{"compound": "SeTe2", "system": "2D sheet, two monolayers stacked with a 180° twist, tellurium above tellurium", "method": "r2SCAN+D3(BJ)", "bilayer binding energy [J/m2]": 0.328}
{"compound": "HgNd", "space_group": "Pm-3m", "method": "SevenNet-0 (machine-learned potential)", "formation enthalpy [eV atom⁻¹]": -0.48}
{"compound": "AuCr3", "space_group": "Pm-3n", "method": "GGA-PBEsol", "mass density [g/cm^3]": 11.60, "mean distance to the closest neighbouring atom [Å]": 2.398, "a [Å]": 4.659, "mean Cr–neighbor distance (14 nearest neighbors) [Å]": 2.707}
{"compound": "AgO2P", "space_group": "Pm", "method": "r2SCAN+D3(BJ)", "CBM effective mass [m₀]": 0.68}
{"compound": "MgCdY6Al4", "space_group": "P4/mmm", "system": "1 + 1 superlattice", "method": "r²SCAN", "mass density [g/cm^3]": 4.398, "mean distance to the closest neighbouring atom [Å]": 3.143}
{"compound": "ordered V2In0.5Ga0.5C", "space_group": "P-6m2", "system": "1/1 SL", "method": "SCAN+rVV10", "remark": "doubtful: it includes the strain energy of another functional's geometry", "formation enthalpy [eV atom⁻¹]": -0.53}
{"compound": "ordered Cd0.5Hg0.5Te", "space_group": "P4/mmm", "system": "1/1 SL", "method": "AM05", "V/N [A^3/atom]": 27.3}
{"compound": "BCGa2Hf4", "space_group": "R3m", "system": "1/1 SL", "method": "HSE", "V/N [A^3/atom]": 17.0}
{"compound": "CrHfSeZr", "space_group": "Amm2", "system": "1/1 SL", "method": "PBEsol+DMFT", "remark": "doubtful: the result may owe much to the strain of another method's geometry", "largest persistent d-electron local moment in the paramagnet [Bohr magnetons]": 1.289, "highest instantaneous on-site magnetic moment of the d electrons [Bohr magnetons]": 2.433, "quasiparticle mass enhancement": 1.814}
{"compound": "FePtNiCu", "space_group": "I-4m2", "method": "PBEsol+DMFT", "largest persistent d-electron local moment in the paramagnet [Bohr magnetons]": 2.681, "highest instantaneous on-site magnetic moment of the d electrons [Bohr magnetons]": 2.860}
{"compound": "Zr3Ta3AlIr", "space_group": "R32", "system": "2 + 2 superlattice", "method": "HSE", "remark": "doubtful: it includes the strain energy of another functional's geometry", "formation enthalpy [eV atom⁻¹]": -0.32}
{"compound": "ordered ZrTe0.5Se0.5", "space_group": "Pmc21", "system": "1/1 SL", "method": "r2SCAN-L", "remark": "doubtful: it includes the strain energy of another functional's geometry", "formation enthalpy [eV atom⁻¹]": -1.11}
{"compound": "hexagonal La2O3", "space_group": "P-3m1", "expt.": "refractive index 2.03 (at 589 nm)", "method": "HSE06+BSE", "remark": "doubtful", "EB of the lowest-lying direct exciton [eV]": 0.479, "589 nm refractive index with excitonic contributions included": 2.205}
{"compound": "RuGe", "space_group": "Pm-3m", "expt.": "RuGe (B20 cubic, P213): band gap 0.15 eV (ceramic, electrical resistivity)", "method": "rSCAN", "calculated band gap Eg [eV]": 0.00}
{"compound": "B3C2ErGd", "space_group": "Amm2", "system": "1/1 SL", "method": "GGA-PBEsol", "V/N [A^3/atom]": 11.8}
{"compound": "AlCu2O4Sc", "space_group": "R-3m", "system": "1/1 SL", "method": "HSE", "median optical excitation energy [eV]": 7.505}
{"compound": "AgCo3NbTa", "space_group": "R3m", "method": "HSE", "DOS near EF (about ±0.4 eV) [states/eV per atom]": 0.542}
{"compound": "Ge2PtY", "space_group": "Cmcm", "method": "r²SCAN", "mass density [g/cm^3]": 9.114, "mean distance to the closest neighbouring atom [Å]": 2.627, "a [Å]": 4.086, "b [Å]": 17.57, "unit-cell parameter c [Å]": 4.357, "mean Ge–neighbor distance (3 nearest neighbors) [Å]": 2.490}
{"compound": "TaNbN2", "space_group": "Pmma", "system": "1 + 1 superlattice", "method": "HSE", "DOS near EF (about ±0.4 eV) [states/eV per atom]": 0.129}
{"compound": "AsBa2SbSn", "space_group": "P21/m", "method": "r²SCAN", "remark": "doubtful: the gap is so narrow that the bands may be crossed or inverted", "calculated band gap Eg [eV]": 0.05}
{"compound": "CuPdSe4", "space_group": "P2/m", "method": "HSE", "calculated band gap Eg [eV]": 0.00}
{"compound": "ordered Cs0.5K0.5NbN2", "space_group": "F-43m", "method": "r²SCAN", "CBM effective mass [m₀]": 0.36}
{"compound": "AlCuNSr", "space_group": "P4/nmm", "method": "r²SCAN", "mass density [g/cm^3]": 4.634, "mean distance to the closest neighbouring atom [Å]": 2.179, "a [Å]": 3.769, "unit-cell parameter c [Å]": 9.693, "⟨dNN⟩ for Al [Å]": 1.784}
{"compound": "CoCu2NbNiTi", "space_group": "P3m1", "system": "1/1 SL", "method": "GGA-PBEsol", "V/N [A^3/atom]": 12.6}
{"compound": "Ir2NiPt", "space_group": "I-4m2", "method": "PET-OMat-S (machine-learned potential)", "elastic stiffness constant C44 [GPa]": 140.3, "highest Γ-point phonon frequency of the simulation cell [1/cm]": 218.8, "VRH Poisson's ratio": 0.303, "polycrystalline longitudinal elastic wave velocity vl [km/s]": 4.775, "transverse acoustic velocity vT in polycrystalline form [km/s]": 2.539, "θD from the mean sound velocity [K]": 351.2}
{"compound": "AgTi2Zr2", "space_group": "Cmmm", "system": "1/1 SL", "method": "r2SCAN+D3(BJ)", "formation enthalpy [eV atom⁻¹]": 0.02}
{"compound": "Pb2Sb2O4ICl", "space_group": "Amm2", "method": "MACE-MPA-0 (machine-learned potential)", "formation enthalpy [eV atom⁻¹]": -1.36}
{"compound": "Hf2Zn", "space_group": "I4/mmm", "method": "MACE-MPA-0 (machine-learned potential)", "V/N [A^3/atom]": 19.7}
{"compound": "1T-MnSe2", "method": "HSE", "calculated band gap Eg [eV]": 0.00}
{"compound": "AgIn3La", "space_group": "I4mm", "method": "PET-OMAD-S (machine-learned potential)", "V/N [A^3/atom]": 25.0}
{"compound": "MgMnMo2O8", "space_group": "P-1", "system": "2/2 SL", "method": "HSE", "remark": "not the ground state", "calculated band gap Eg [eV]": 2.01}
{"compound": "Al2NiPdTc2Ti2", "space_group": "P-4m2", "system": "1/1 SL", "method": "r²SCAN", "formation enthalpy [eV atom⁻¹]": -0.66}